We ran GGA-PBE on Al3Ni2Y (space group P6/mmm) and found that its magnetic moment per atom is 0.00 μB/atom.

We ran GGA-PBEsol on CuCo (space group P-3m1) (at 15 gigapascals) and found that its magnetic moment per atom is 0.75 μB/atom.

We ran HSEsol on VHg5Ag2 (space group I4/mmm) and found that its magnetic moment per atom is 0.43 μB/atom.

When Sn2Co4LuLa3 (space group Amm2) (at 3 gigapascals) is calculated with GGA-PBEsol, the magnetic moment per atom is 0.11 μB/atom.

We ran r²SCAN on Pt5Cr (space group P4/mmm) ((001) plane strained biaxially by +0.5%) (remark: doubtful: the run may have ended in a false, metastable or unconverged electronic or spin state) and found that its magnetic moment per atom is 0.00 μB/atom.

We ran WC on CrKSe2 (space group R-3m) and found that its magnetic moment per atom is 0.75 μB/atom. Measurements on it find a saturation moment per atom of 0.6825 μB (in a saturating field, 2 K, vibrating-sample magnetometry).

We ran LDA+SOC on PtNi (space group R-3m) and found that its magnetic moment per atom is 0.44 μB/atom. When PtNi (disordered, Fm-3m) is measured, the saturation moment per atom is 0.25 μB (disordered, vibrating sample magnetometer).

When WFeCl7 (space group P1) is calculated with LDA, the magnetic moment per atom is 0.33 μB/atom.

When Fe14AlPb (space group Cmmm) (on the lattice of Fe14AlGe) is calculated with WC, the magnetic moment per atom is 1.66 μB/atom.

We ran GGA-PBEsol on Hg2U (space group P6/mmm) ((0001) plane strained biaxially by +1.2%) and found that its magnetic moment per atom is 1.08 μB/atom.

We ran GGA-PBEsol on Mg2CoPN4 (space group I-42m) and found that its magnetic moment per atom is 0.00 μB/atom.

We ran LDA on OsBa2As2 (space group I4/mmm) and found that its magnetic moment per atom is 0.05 μB/atom.

We ran PBEsol+SOC on TiLiK2Cl6 (space group P-3m1) and found that its magnetic moment per atom is 0.10 μB/atom.

When Cs2KCoF6 (space group Fm-3m) is calculated with GGA-PBEsol, the magnetic moment per atom is 0.40 μB/atom.

We ran v2-sregTM on PdCo3 (space group P63/mmc) (in the ferromagnetic phase) and found that its magnetic moment per atom is 1.44 μB/atom.

We ran PBEsol+SOC on MnGeS4 (space group C2/m) and found that its magnetic moment per atom is 0.48 μB/atom.

When Ir2MnTa (space group Pmmm) is calculated with GGA-PBEsol (remark: not the ground state), the magnetic moment per atom is 0.00 μB/atom.

We ran GGA-PBEsol on BiMnRbCl6 (space group P312) and found that its magnetic moment per atom is 0.56 μB/atom.

We ran GGA-PBEsol on Ni4CoFe3 (space group P4/mmm) and found that its magnetic moment per atom is 1.48 μB/atom.

We ran rev-vdW-DF2 on Pt5Ni3 (space group I-4m2) and found that its magnetic moment per atom is 0.32 μB/atom.

We ran GGA-PBEsol on RuTiHf2O8 (space group C2/m) and found that its magnetic moment per atom is 0.17 μB/atom.

We ran rev-vdW-DF2 on HfVZr3S10 (space group P3m1) and found that its magnetic moment per atom is 0.07 μB/atom.

We ran HSE12s on TiFePt2 (space group I4/mmm) and found that its magnetic moment per atom is 0.89 μB/atom.

We ran r²SCAN on Mn3CrMo4 (space group P4/mmm) ((001) plane strained biaxially by +1%) (remark: doubtful) and found that its magnetic moment per atom is 0.59 μB/atom.